Computed values

Crystal; Symmetry; System; Functional; Result; expt.
MnV3(OH)12; Pc; -; r2SCAN+U+rVV10; volume 8.2 Å³/atom; -
LiCrTiO4; Imma; -; r2SCAN; "density 3.97 g/cm³; energy above competing phases -8 meV/atom; cohesive energy 5.84 eV/atom"; -
manganese iron oxide MnFe5O8; C2/m, no. 12; -; r2SCAN+U; volume 10.8 Å³/atom; -
ordered Cs0.8K0.2Br; R-3m, no. 166; -; the RPA on the volume (on PBEsol's orbitals); volume by the RPA 37.52 Å³ per atom; -
lanthanum oxide La2O3; Pnma, no. 62; -; r2SCAN; formation energy -3.61 eV/atom; La2O3 (P-3m1): formation enthalpy -1792 kJ/mol (powder, 298.15 K, assessed combustion and solution calorimetry)
barium gold tin sulfide BaAu2SnS4; I222, no. 23; -; HSEsol; computed band gap 1.53 eV; -
potassium chromium chloride KCrCl3; P2/m, no. 10; double counting: following, kelvin: 600; PBEsol+DMFT at 600 K; "magnetic ions' share of the states at the poorer edge of the gap by DMFT, taken as 0 if there is no gap or a wide band sets it 71 %; mean lasting moment of the Cr atoms by DMFT 4.0 μB"; -
La4SrON4; Immm, no. 71; -; HSE06; net magnetic moment 0.00 μB/atom; -
lithium iron chromium oxide LiFeCr2O8; C2/m, no. 12; -; r2SCAN+U; volume 11.9 Å³/atom; -
Mg-Zr compound MgZr5; R-3m, no. 166; -; r2SCAN; volume 22.9 Å³/atom; -
sodium barium fluoride Na2BaF4; Pnma, no. 62; -; r2SCAN; net magnetic moment 0.00 μB/atom; -
Rb2SrO4He; I-42d, no. 122; -; r2SCAN; volume 17.2 Å³/atom; -
potassium telluride K2Te3; Pnma, no. 62; -; LAK; computed excess of the least direct gap over the band gap in LAK 0.25 eV; -
NaTlS2; P63/mmc; -; r2SCAN; formation energy -0.66 eV/atom; -
orthorhombic MgSiN2; -; -; evGW0 from r2SCAN; least direct gap by evGW0 6.94 eV; MgSiN2 (Pna21): smallest direct gap 6.35 eV (film, optical transmittance)
defect chalcopyrite Ga2CdS4; I-4, no. 82; -; a fit to the RPA's screening (on r2SCAN's bands); inverse range of the screening 1.26 Å⁻¹; -